Simulation summary

* hexagonal LaCl3 [P63/m]: PBE0 computed direct band gap 6.485 eV [measured: band gap 7.0 eV]
* HfZrW$_{2}$P$_{4}$ [Pmm2], ε$_{biax}$ = -2.25% in the (010) plane: r2SCAN computed E$_{gap}$ 0.00 eV
* RbTaO3 [R3m]: LDA computed E$_{gap}$ 2.13 eV
* PbHgZn$_{2}$Te$_{4}$ [Cm]: PET-OMat-S (machine-learned potential) (remark: without LO-TO splitting) highest optical phonon frequency at Γ 171 cm⁻¹
* Mo$_{3}$TaS$_{8}$ [P-6m2]: optB88-vdW enthalpy of formation -1.25 eV per atom
* MnFeNi6 [P4/mmm]: MACE-MPA-0 (machine-learned potential) modulus of rigidity (Hill average) 99.37 GPa, modulus of elasticity (Hill average) 255.3 GPa, elastic constant C$_{11}$ 289.1 GPa, elastic constant C$_{12}$ 150.9 GPa, elastic constant C$_{13}$ 153.2 GPa, elastic constant C$_{33}$ 282.4 GPa
* Al: PBE N(E) within ~0.2 eV of E$_{F}$ 0.387 states/eV per atom, ⟨v$_{F}$⟩ 14.97 10⁵ m/s, modulus of rigidity (Hill average) 32.96 GPa, modulus of elasticity (Hill average) 86.80 GPa, energy relative to hcp -35.92 meV atom⁻¹, ν (Hill average) 0.317 [measured: shear modulus 26 GPa (bulk), Young's modulus 70 GPa (fcc), Poisson's ratio 0.33 (fcc)]
* KRbPt$_{2}$O$_{3}$ [R-3m]: RPBE (remark: doubtful: it includes the strain energy of another functional's geometry) enthalpy of formation -0.27 eV per atom
* CaCoNiP$_{2}$ [I-4m2], keeping the CaCoNiAs$_{2}$ lattice: PBE N(E) within ~0.2 eV of E$_{F}$ 0.836 states/eV per atom
* Ba$_{2}$BiNbO$_{6}$ [P4/mmm]: CHGNet 0.3.0 (machine-learned potential) bulk modulus K 116 GPa
* α-GaPO4 [P3121]: PBE enthalpy of formation -2.12 eV per atom [measured: formation enthalpy -1413 kJ/mol (trigonal)]
* CuPt-ordered InAlP2 [R3m], at 2 GPa: PBEsol a-axis lattice constant 3.976 Å, unit-cell edge length c 19.50 Å, mass density 3.802 g/cc, mean NN distance 2.388 Å, min. In–1NN distance 2.481 Å, largest In–ligand distance in the first coordination shell 2.525 Å
* MgZn$_{3}$O$_{4}$ [Pmm2], +0.8% [100] uniaxial strain: PBEsol computed E$_{gap}$ 1.33 eV [measured: MgZn3O4 (alloy, P63mc): band gap 3.83 eV (film, optical absorption)]
* PdSeS [Pca21], +0.75% biaxial strain in the (001) plane: rVV10 energy difference ΔE with respect to the unstrained lattice 0.874 meV atom⁻¹, average in-plane stress (σ$_{xx}$ + σ$_{yy}$)/2 (tensile > 0) 0.862 GPa
* Hf$_{4}$WC$_{5}$ [R-3m]: PW91 N(E) within ~0.2 eV of E$_{F}$ 0.205 states/eV per atom
* RbLi2CuS2 [P-6m2]: PBEsol enthalpy of formation -0.33 eV per atom